Computed values

chalcopyrite-type CuInTe<sub>2</sub> (spin polarisation off) was studied in HSE06+D3, where its average volume per atom equals 29.0 Å3/atom. Measurements on CuInTe2 (I-42d) find a volume of 29.33 Å³/atom (diffraction). high-temperature hexagonal Al<sub>2</sub>BaO<sub>4</sub> was studied in r2SCAN, where its average volume per atom equals 14.9 Å3/atom. Experiment gives it a volume of 14.82 Å³/atom (diffraction). Within r2SCAN, CdZn2O3 [Cmc21] is found to have an average volume per atom of 13.1 Å3/atom. Within rev-vdW-DF2, SnAsTe3 [R3m] is found to have an average volume per atom of 29.7 Å3/atom. Within r2SCAN, face-centered cubic Y (spin polarisation off) is found to have an average volume per atom of 33.2 Å3/atom. When Y (P63/mmc) is measured, the volume is 33.79 Å³/atom (diffraction). La<sub>3</sub>P<sub>4</sub>Pd<sub>4</sub> [Immm] was studied in r2SCAN, where its average volume per atom equals 19.6 Å3/atom. Within r2SCAN, Sc2NbN [Immm] is found to have an average volume per atom of 17.0 Å3/atom. Within r2SCAN, AuPd<sub>2</sub>Th<sub>2</sub> [P4/mbm] is found to have an average volume per atom of 23.0 Å3/atom. BaSr3Sn4O12 [Pm] was studied in r2SCAN, where its average volume per atom equals 13.5 Å3/atom. BiCuOTe [P4/nmm] was studied in r2SCAN, where its average volume per atom equals 19.5 Å3/atom. B<sub>2</sub>GdIr<sub>3</sub> [P6/mmm] was studied in r2SCAN, where its average volume per atom equals 13.4 Å3/atom. Al<sub>7</sub>CuSr<sub>2</sub> [I4/mmm] was studied in r2SCAN, where its average volume per atom equals 21.1 Å3/atom. Within r2SCANh, Lu2O2Se [P-3m1] is found to have an average volume per atom of 16.2 Å3/atom. Within r2SCAN, HgSeTl [C2/m] is found to have an average volume per atom of 30.1 Å3/atom. Mn<sub>4</sub>Si<sub>4</sub>Zr<sub>3</sub> [Immm] was studied in r2SCAN, where its average volume per atom equals 15.6 Å3/atom. Within r2SCAN+rVV10, BiPtSe [P2<sub>1</sub>3] is found to have an average volume per atom of 22.6 Å3/atom. Within r2SCAN, NbO<sub>16</sub>Zn<sub>15</sub> [Cm] is found to have an average volume per atom of 12.3 Å3/atom. Within r2SCAN, Fe<sub>11</sub>Si<sub>5</sub> [I4/mmm] is found to have an average volume per atom of 10.6 Å3/atom. Within HSE06, Ba<sub>15</sub>CdO<sub>48</sub>Ti<sub>12</sub>Zr<sub>4</sub> [Cm] is found to have an average volume per atom of 13.3 Å3/atom. CdInPS [I2<sub>1</sub>2<sub>1</sub>2<sub>1</sub>] was studied in r2SCAN, where its average volume per atom equals 25.7 Å3/atom. Cd<sub>2</sub>SeTe<sub>3</sub>Zn<sub>2</sub> [C2] was studied in r2SCAN, where its average volume per atom equals 30.1 Å3/atom. CoFe<sub>3</sub>Ga [R-3m] was studied in r2SCAN+rVV10, where its average volume per atom equals 11.7 Å3/atom. B<sub>32</sub>N<sub>31</sub>P [Imm2] was studied in HSE06+D3, where its average volume per atom equals 9.0 Å3/atom. Within r2SCAN+rVV10, Dy<sub>10</sub>Sb<sub>3</sub>Sn<sub>3</sub> [P-62m] is found to have an average volume per atom of 27.4 Å3/atom. Within r2SCAN, Sc4Te4Se [I4/m] is found to have an average volume per atom of 26.6 Å3/atom. Within r2SCAN, O<sub>5</sub>Sr<sub>4</sub>Zn [I4] is found to have an average volume per atom of 15.9 Å3/atom. Within r2SCAN, Al<sub>2</sub>Pt<sub>2</sub>Th [P4/nmm] is found to have an average volume per atom of 18.9 Å3/atom. Mn2Pd5Cu [I4/mmm] was studied in r2SCAN, where its average volume per atom equals 14.4 Å3/atom. Ba<sub>8</sub>CoNb<sub>7</sub>O<sub>28</sub> [Cm] was studied in HSEsol, where its average volume per atom equals 19.6 Å3/atom. BiHg<sub>8</sub> [P-1] was studied in r2SCAN, where its average volume per atom equals 27.9 Å3/atom. C<sub>2</sub>GaGeNb<sub>4</sub> [P-6m2] was studied in r2SCAN, where its average volume per atom equals 14.4 Å3/atom. Within r2SCAN+rVV10, InS<sub>2</sub>Sb [P2<sub>1</sub>/m] is found to have an average volume per atom of 25.7 Å3/atom.